| crystal | space group | case | theory | volume per atom [Å³ per atom] | experiment |
|---|---|---|---|---|---|
| Hg₂CdS₃ | Cc | - | r2SCAN+rVV10 | 25.4 | - |
| GaNb₃O₉ | C2/c | - | r²SCAN | 15.9 | - |
| Fe₈Al | I4/mmm | - | r²SCAN | 11.9 | - |
| ZnTe | P6422 | - | r2SCAN+rVV10 | 25.5 | ZnTe (F-43m): volume = 28.08 Å³/atom (diffraction) |
| Zn5TeSe4 | P3m1 | - | r2SCAN+rVV10 | 23.6 | - |
| B2 MnNi | Pm-3m | - | r²SCAN | 12.5 | volume = 13.23 Å³/atom (diffraction) |
| LuMn₂Ge₂ | I4/mmm | - | r²SCAN | 17.5 | - |
| NiAlSi₂ | Cmce | nonmagnetic calculation | r²SCAN | 13.6 | - |
| La₁₁V₁₂O₃₆ | P1 | - | r²SCAN | 12.0 | - |
| LuNi₅ | P6/mmm | - | r²SCAN | 12.9 | volume = 13.39 Å³/atom (diffraction) |
| α-Bi2O3 | P21/c | - | r²SCAN | 16.7 | volume = 16.51 Å³/atom (diffraction) |
| Ag₃BiTe₄ | I-42m | - | r2SCAN+rVV10 | 33.3 | - |